compound  space group  system  experiment  method  remark  cell volume per atom [Å³/atom]
AlCuAu2  Cmmm  -  -  PBEsol  doubtful: it relaxed to a cell whose proportions differ from the given one's by over 8%  15
AlInV4C2  P-6m2  -  -  HSE06  -  12
CaSrO4  C2  ε_biax = +3% in the (001) plane  -  HSE06  -  14
In9Zr2Hf  Fmmm  -  -  r2SCAN  -  22
Ag2HgGeS2Te2  Fmm2  -  -  PET-OMat-S (machine-learned potential)  -  29
Cu3AsS4  I-42m  -  Cu3AsS4 (Pmn21): volume = 18.37 Å³/atom (diffraction)  LDA  -  17
Ni2PdRuSi2  P4mm  -  -  MACE-MPA-0 (machine-learned potential)  -  12
InCdRbBr6  P312  -  -  PBEsol  -  36
Ni3Sn-type InNi3  -  -  -  N12  -  13
Li2AgBiBr6  R3  +2% biaxial strain in the (0001) plane  -  MACE-MPA-0 (machine-learned potential)  -  30
K3Ta2BiO9  P-3m1  +2.25% biaxial strain in the (0001) plane  -  HISS  -  13
Sn2GeSi  C2  uniaxial strain ε = +1.2% along [100]  -  PET-OMat-S (machine-learned potential)  -  29
AlGaCu  F-43m  -  -  PBEsol  -  16
Ir10NiPt  I4/mmm  -  -  HSE12s  -  14
Na2ThBr6  P-31m  -  -  BEEF-vdW  -  36
BiAgSr  I41md  P = 4 GPa  BiAgSr (P63/mmc) at ambient pressure: volume = 29.10 Å³/atom (diffraction)  MACE-MPA-0 (machine-learned potential)  -  29